According to OFR2, Fe3Ni4W (space group I4/mmm) has a magnetization M of 0.99 μB per atom.
At the HISS level, Fe2Mg4NiRhSb4 (space group I222) shows a magnetization M of 0.54 μB per atom.
At the HSE06 level, F6RuY (space group R-3m) (using the RuAuF6 cell parameters) shows a magnetization M of 0.12 μB per atom.
At the r²SCAN+rVV10 level, Cr2Fe5Ni (space group I4/mmm) (remark: doubtful) shows a magnetization M of 0.71 μB per atom.
At the HSE06 level, vanadium ditelluride (space group P63mc) (remark: doubtful) shows a magnetization M of 0.45 μB per atom.
According to r²SCAN+SOC, Cu4P5U2 (space group I4/mmm) has a magnetization M of 0.30 μB per atom.
According to PBEsol+SOC, Co3NbNi3Ta (space group Amm2) has a magnetization M of 0.08 μB per atom.
According to r2SCAN, Au3MoTe4 (space group P-43m) (using the MoCu3Te4 cell parameters) has a magnetization M of 0.12 μB per atom.
At the PBEsol level, Ni5Pt2Ru2 (space group C2/m) shows a magnetization M of 0.14 μB per atom.
According to PBEsol, Cu2MnPt (space group P4/mmm) (under an applied pressure of 7.5 GPa) has a magnetization M of 1.13 μB per atom.
According to r2SCAN, Sc3CoAg2 (space group P4/mmm) has a magnetization M of 0.09 μB per atom.
At the WC level, CoPd2Pt (space group I-4m2) shows a magnetization M of 0.72 μB per atom.
At the LDA level, MnPd6Ti (space group P4/mmm) (under an applied pressure of 10 GPa) shows a magnetization M of 0.51 μB per atom.
According to HSE06+D3(BJ), C4H12I2CuN20 (space group P4nc) has a magnetization M of 0.03 μB per atom.
According to MS-B86bl, Pt2Ni3CoAl6 (space group Amm2) has a magnetization M of 0.09 μB per atom.
At the OFR2 level, CCe2N2O2 (space group P-3m1) shows a magnetization M of 0.29 μB per atom.
According to PBEsol+SOC, SbNi2GaO6 (space group R3) has a magnetization M of 0.00 μB per atom.
According to HSE06, BaFe2O5Y (space group P4/mmm) (remark: not the ground state) has a magnetization M of 1.00 μB per atom.
At the LDA level, CeAu2Si2 (space group I4/mmm) shows a magnetization M of 0.13 μB per atom.
According to PBEsol, CoGaGe (space group P4/nmm) has a magnetization M of 0.16 μB per atom.
According to PBEsol, K2IrCl2Br4 (space group I4/mmm) (remark: doubtful: the smearing may have much effect on the result) has a magnetization M of 0.09 μB per atom.
According to optB88-vdW+SOC, UPdIn (space group P-62m) has a magnetization M of 0.65 μB per atom. As measured, it has a saturation moment per atom of 0.1 μB (ZrNiAl type, single crystal, square-up +-++- structure below 8.5 K, neutron diffraction).
At the PBEsol level, CrF2Sn2Te2 (space group P-4m2) (biaxially strained by +4.5% in the (001) plane, cell otherwise fixed) (remark: not the ground state) shows a magnetization M of 0.00 μB per atom.
According to r2SCAN, EuCuAs (space group I41md) has a magnetization M of 2.33 μB per atom. In experiments on EuCuAs (hexagonal Ni2In-type, P63/mmc), the saturation moment per atom is 2.333 μB (single crystal, in a saturating field, 2 K, vibrating sample magnetometry).
At the PBEsol+SOC level, C3N3Ti4V2 (space group P3m1) shows a magnetization M of 0.15 μB per atom.
At the PBEsol level, CoLaNSn (space group P4/nmm) shows a magnetization M of 0.08 μB per atom.
At the HLE17 level, NiO4V (space group P2/c) shows a magnetization M of 0.17 μB per atom.
At the HSE06 level, AuSb2U (space group P4/nmm) (remark: not the ground state) shows a magnetization M of 0.70 μB per atom. As measured, it has a saturation moment per atom of 0.2 μB (1.9 K, spontaneous magnetization).
At the PBEsol level, Cr2MnSe6Si (space group R3) shows a magnetization M of 0.93 μB per atom.
According to HSE06, Co4NiRh (space group P-6m2) has a magnetization M of 1.61 μB per atom.
At the PBEsol level, Ag3MnSc3Se8 (space group R-3m) shows a magnetization M of 0.20 μB per atom.
At the OFR2 level, HfS6SnV (space group Cm) shows a magnetization M of 0.11 μB per atom.